DFT results

According to r2SCAN, tetragonal CaPb2SnTe4 (P4/mmm) ((001)-plane biaxial strain: +2.4%, cell clamped out of plane) (remark: doubtful) has a relative permittivity εr (electronic contribution, averaged over directions) of 18.48 and a polarization-averaged long-wavelength refractive index of 4.299. According to PBE0, CsNaMg2As2 (P4mm) has a single-crystal elastic constant C33 of 25.06 GPa, a single-crystal elastic constant C44 of 4.97 GPa, an isotropic Poisson ratio (VRH) of 0.265, a longitudinal wave speed cL in a polycrystal of 3.307 km s⁻¹, a transverse wave speed cT in a polycrystalline solid of 1.869 km s⁻¹ and a Debye temperature ΘD from the average sound velocity of 201.0 K. According to WC, wurtzite zinc monosulfide (P63mc) has a volume per atom of 20 Å³ per atom. Measurements on it find a volume of 19.81 Å³/atom (diffraction). According to r2SCAN+rVV10, cubic Fe7Ga (Fm-3m) has a volume per atom of 12 Å³ per atom. According to GW (G0W0 from r2SCAN), α-stannous selenide has a calculated Eg^dir of 1.379 eV. Measurements on SnSe (Pnma) find a smallest direct gap of 1.06 eV (orthorhombic layered, single crystal, 300 K, spectroscopic ellipsometry). At the r2SCAN level, tetragonal Ga2SSi (I-42d) (remark: doubtful: two programs disagree under PBEsol) shows an orientation-averaged phonon thermal conductivity at room temperature of 13.46 W/(m·K), a κ_lat ⊥ c at room temperature of 13.51 W/(m·K), a c-axis component of the lattice thermal conductivity tensor at room temperature of 13.35 W/(m·K) and an average lattice thermal conductivity of the isotopically pure crystal at room temperature of 13.67 W/(m·K). At the r2SCAN level, trigonal CdIr2Sn2 (P-3m1) ((0001)-plane biaxial strain: +3%) shows a volume per atom of 20 Å³ per atom. According to SCAN, BeCd4STe4 (Imm2) (remark: doubtful: it includes the strain energy of another functional's geometry) has a formation enthalpy of -0.5 eV/atom. At the GFN1-xTB (tight binding) level, B5N2P2As (I-4m2) (-1% uniaxial strain along [001]) shows an E_strained − E_unstrained of 1.027 meV/atom and an axial stress under uniaxial loading (tensile positive) of -3.334 GPa. According to r2SCAN+rVV10, hexagonal BrHILu (P63mc) has a volume per atom of 23 Å³ per atom. At the N12 level, tetragonal Cu2HgS4Ti (I-42m) (remark: without LO-TO splitting) shows a highest-frequency Γ mode without LO–TO splitting of 412 cm-1. At the LAK level, palladium (Pd) ((110)-plane biaxial strain: +1.6%) shows a volume per atom of 17 Å³ per atom. Experiment gives unstrained Pd (Fm-3m) a volume of 14.71 Å³/atom (diffraction). At the LDA level, Co2In3 (P-3m1) shows a volume per atom of 17 Å³ per atom. According to LDA (VWN), KHI2 (I4/mcm) has a calculated Eg^dir of 3.534 eV. At the PBEsol level, cubic ordered Hg0.25Zn0.75S (P-43m) (remark: doubtful) shows an average lattice thermal conductivity of the isotopically pure crystal at room temperature of 5.581 W/(m·K). According to r2SCAN+D3(BJ), tetragonal ordered NaBa0.5Sr0.5P (P-4m2) has a calculated E_gap of 1.5 eV. According to SCAN, orthorhombic AgAlSeTe (I212121) has an E_mix (ref. AgAlTe2 and AgAlSe2, both I-42d) of 15.04 meV/atom. At the r2SCAN+D3(BJ) level, rhombohedral ordered InSbS1.5Se1.5 (R3m) (same cell size and shape as Bi2Sb2S3Se3) shows a mean nearest-neighbor separation of 2.708 angstrom and an average distance from the In site to its 6 nearest neighbors of 2.782 angstrom. At the HSE06 level, tetragonal Cu2Mg2Y (I4/mmm) shows a lowest zone-center optical phonon frequency (negative if imaginary) of 112.0 cm-1. At the B3PW91 level, orthorhombic ordered GaP0.25As0.25Sb0.5 (Pmm2) shows a calculated Eg^dir of 1.036 eV. At the LDA+SOC level, cubic AuPtTi6 (Pm-3) (same cell size and shape as Ti6PtIn) shows a density of states within about 0.2 eV of the Fermi energy of 1.244 states/eV per atom. At the r2SCAN level, Ca2V2O7 (P-1) (-1% biaxial strain in the (001) plane) shows a lowest zone-center optical phonon frequency (negative if imaginary) of 61.12 cm-1, a relative permittivity εr (electronic contribution, averaged over directions) of 3.802 and a polarization-averaged long-wavelength refractive index of 1.950. According to CHGNet 0.3.0 (machine-learned potential), rhombohedral ordered PbSe0.5Te0.5 (R-3m) has a volume per atom of 33 Å³ per atom. At the HSE06 level, tetragonal ordered PbS0.2Se0.6Te0.2 (I4mm) shows a volume per atom of 30 Å³ per atom.